Calculated properties

CrMoC2Se2 (space group P2/m, #10) was studied in DFT (PBEsol), where its theoretical density equals 6.409 g/cm³, its mean nearest-neighbour (NN) spacing equals 2.087 Å, its lattice parameter along the a axis equals 5.020 Å, its unit-cell edge length b equals 3.041 Å, its c equals 5.819 Å and its conventional unit-cell parameter β equals 105.8 deg.

Within PET-OMAD-S (machine-learned potential), Zn2Pb6S3Se5 (space group Pm, #6) is found to have an atomic volume of 26.4 Å³ per atom.

RuMoGe2 (space group P2_1, #4) was studied in r2SCAN meta-GGA, where its formation energy equals -0.15 eV atom⁻¹.

Nb2SrCaO6 (space group P4/mmm, #123) was studied in SevenNet-0 (machine-learned potential), where its lowest optical phonon frequency at Γ (imaginary shown as negative) equals -79.21 cm-1.

Within DFT (PBEsol), a two-dimensional (2D) nanosheet of Ta2SnS4Se2 is found to have a mean nearest-neighbour (NN) spacing of 2.522 Å, a thickness between the outermost atoms of 4.002 Å, a lattice parameter along the a axis of 3.233 Å, a unit-cell edge length b of 20.27 Å and an avg. NN distance at the Sn site (4 neighbors) of 2.769 Å.

Within DFT-LDA, CsPbClBr2 (space group P4/mmm) is found to have a lattice parameter along the a axis of 5.789 Å, a c of 5.505 Å, a theoretical density of 4.818 g/cm³ and a mean nearest-neighbour (NN) spacing of 3.058 Å.

KAlMo2O8 (potassium aluminum molybdate) (space group P-3m1, #164) was studied in DFT (PBE) (remark: doubtful), where its reciprocal of the direction-averaged inverse hole effective mass equals 2.740 m₀.

SrSi2 (strontium disilicide) (space group P-3m1, #164) was studied in r2SCAN meta-GGA, where its atomic volume equals 23.5 Å³ per atom. When SrSi2 (P4332) is measured, the volume is 23.04 Å³/atom (diffraction).

Within MACE-MPA-0 (machine-learned potential), Ag2S (space group Cmcm) (remark: doubtful: it relaxed to a cell whose proportions differ from the given one's by over 8%; without LO-TO splitting) is found to have a highest-frequency Γ mode without LO–TO splitting of 319 cm-1.

ordered AlP0.5As0.5 (space group R3m, #160) (+1.2% biaxial strain parallel to (0001)) was studied in DFT (PBEsol), where its static relative permittivity equals 11.2.

Ga5NP3As (space group Imm2, #44) was studied in DFT (PBEsol), where its formation energy equals -0.29 eV atom⁻¹.

BiSb (bismuth antimonide) (space group R3m, #160) was studied in DFT (PBE), where its G_Hill equals 17.30 GPa, its Young's modulus E in the Hill approximation equals 43.95 GPa and its structural energy difference relative to the P21/m form equals -15.70 meV per atom.

Within PET-OMat-S (machine-learned potential), FeS (iron(II) sulfide) (space group Fm-3m, #225) (remark: not the ground state) is found to have a G_Hill of 22.72 GPa, a Young's modulus E in the Hill approximation of 62.42 GPa, a C11 of 157.5 GPa, a C12 of 45.01 GPa, a C44 of 11.06 GPa and a Hill-averaged Poisson ratio of 0.374.

Sn9Si7 (space group Cmm2) was studied in DFT-LDA, where its calculated Eg equals 0.00 eV.

Fe2KAs2 (space group I4/mmm, #139) ([100] axis strained by +1%, remaining dimensions unchanged) was studied in r2SCAN meta-GGA, where its density of states N(E) averaged over approximately EF ± 0.2 eV equals 0.627 states/eV per atom, its spin polarization around the Fermi energy equals -32.98 % and its maximum local spin moment equals 1.354 Bohr magnetons.

Within DFT-LDA, MnCdS2 (space group Cm, #8) (uniaxial strain ε = +2.4% along [100]) is found to have an electron effective mass of 0.23 m₀.